First-principles data

MACE-MPA-0 (machine-learned potential) run on Zr8CN7 [P-1, No. 2], substitutional O impurity at the N site (site 2 of 4), 1 in 14 finished: ΔE_sub = -1.67 eV
LDA run on wurtzite ZnSe [P63mc], (10-10) surface, 13.8 Å film (remark: doubtful: it includes the strain energy of another functional's geometry) finished: specific surface energy = 0.47 J m⁻² [observed: ZnSe (F-43m): surface energy 0.6 J/m² ((110) face, fracture energy, fracture experiments)]
PW91 run on In2NP [P3m1], (11-20) surface, 7.8 Å film finished: calculated Eg (direct) = 0.746 eV
PBEsol run on fluorite-type cobalt disilicide [Fm-3m, No. 225], substitutional Sn impurity at the Si site, 1 in 16 (remark: doubtful: it includes the strain energy of another functional's geometry) finished: ΔE_sub = 1.73 eV
MACE-MPA-0 (machine-learned potential) run on Nb2V2CN3 [Imm2, No. 44] finished: polycrystalline shear modulus in the Voigt-Reuss-Hill approximation = 105.9 GPa, polycrystalline Young's modulus (Hill) = 285.1 GPa, Hill-averaged Poisson ratio = 0.346, longitudinal acoustic velocity (polycrystalline average) = 8.014 km s⁻¹, transverse wave speed cT in a polycrystalline solid = 3.885 km s⁻¹, Debye temperature from elastic constants = 601.1 K
r2SCAN run on Bi2GaSbS6, two-dimensional crystal (remark: doubtful: it includes the strain energy of another functional's geometry) finished: E_f = -0.38 eV per atom
PBE run on Hf2S [P63/mmc], under -0.8% of biaxial strain in the (0001) plane finished: density of states within about 0.4 eV of the Fermi energy = 0.431 states/eV per atom
optB86b-vdW run on MoReS4 [Cm, No. 8], two-dimensional crystal, 2 layers finished: work function φ = 4.58 eV
MACE-MPA-0 (machine-learned potential) run on HfSnSiGeO8 [I-4m2, No. 119] finished: polycrystalline shear modulus in the Voigt-Reuss-Hill approximation = 75.65 GPa, polycrystalline Young's modulus (Hill) = 201.3 GPa, single-crystal elastic constant C11 = 349.1 GPa, single-crystal elastic constant C12 = 75.02 GPa, single-crystal elastic constant C13 = 137.4 GPa, single-crystal elastic constant C33 = 402.6 GPa
MEAM (force field) run on Fe3Pd [Cmmm, No. 65] (remark: doubtful: it relaxed to a cell whose proportions differ from the given one's by over 8%) finished: V/N = 12.6 Å³ per atom [observed: Fe3Pd (Pm-3m): volume 13.91 Å³/atom (diffraction)]
PBEsol run on marcasite-type copper diselenide, (001)-oriented surface, 9.5 Å film finished: density of states within about 0.2 eV of the Fermi energy = 0.588 states/eV per atom
PBEsol run on Co2ZrSi2 [I4/mmm, No. 139], substitutional Nb impurity at the Zr site, 1 in 5 finished: cell parameter a = 3.683 Å, c lattice constant = 9.594 Å, average bond length at the dopant site (16 nearest neighbors) = 2.931 Å, relative change in volume per atom = -1.069 %
PBEsol run on InBPAs [P3m1, No. 156] finished: minimum optical phonon frequency ω_min at the Γ point (imaginary modes negative) = 62.65 cm^-1
r2SCAN run on Y2Sc2AlN5 [R3m, No. 160] (remark: doubtful: it includes the strain energy of another functional's geometry) finished: E_f = -1.85 eV per atom
PBEsol run on CaCd3 [Pm-3m], (111) surface, 10.5 Å film finished: density of states within about 0.2 eV of the Fermi energy = 0.601 states/eV per atom
PBE run on MgAgAs-type ScAuSn, (110)-oriented surface, 4.5 Å film finished: E_vac − E_CBM = 3.79 eV
r2SCAN run on InGaO3, (100)-oriented slab, about 13 Å thick (on the ordered crystal's own axes), with Sc for the outermost In finished: calculated Eg (direct) = 3.055 eV
r2SCAN+D3(BJ) run on digallium trisulfide [R-3c, No. 167], (11-20)-oriented surface, 9.3 Å film (remark: doubtful: it includes the strain energy of another functional's geometry) finished: specific surface energy = 0.64 J m⁻²
r2SCAN run on WMoS3O [Amm2, No. 38] finished: mean separation ⟨d⟩ between sulfur and its 3 closest neighbors = 2.366 Å
PBEsol run on CoNi2Al3 [P-3m1, No. 164] finished: cell parameter a = 4.040 Å, c lattice constant = 4.949 Å, mass per unit volume = 6.108 g/cm^3, nearest-neighbor distance averaged over all atoms = 2.456 Å, shortest interatomic distance = 2.447 Å
LDA run on TiTaCo3Al3 [P-4m2, No. 115], neutral Ti antisite on the Ta site, 32-atom cell (remark: doubtful) finished: M_tot per cell = 0.030 Bohr magnetons
LDA run on HfZrSe2Te2 [P2/m], sheet, 2 layers finished: work function φ = 5.26 eV
PBE run on InGaAs2 [P3m1, No. 156], (11-20)-oriented surface, 10.3 Å film finished: ionization potential (IP) = 4.97 eV
MACE-MPA-0 (machine-learned potential) run on Hf3Ti2CN4 [R3m, No. 160] finished: E_f = -1.65 eV per atom